{"formula": "Ca₂MgCu₂", "sg": "Immm, no. 71", "xc": "DFT-r2SCAN", "cell volume per atom [Å³/atom]": 22.9}
{"formula": "Zr2Co2Ni", "sg": "C2/c", "xc": "DFT-r2SCAN", "cell volume per atom [Å³/atom]": 15.0}
{"formula": "Fe3Si", "sg": "P4/mmm", "xc": "DFT-r2SCAN", "cell volume per atom [Å³/atom]": 11.5, "measured": "Fe3Si (Fm-3m): volume = 11.34 Å³/atom (diffraction)"}
{"formula": "FrReBr₆", "sg": "C2/c, no. 15", "xc": "r2SCAN+rVV10", "cell volume per atom [Å³/atom]": 31.8}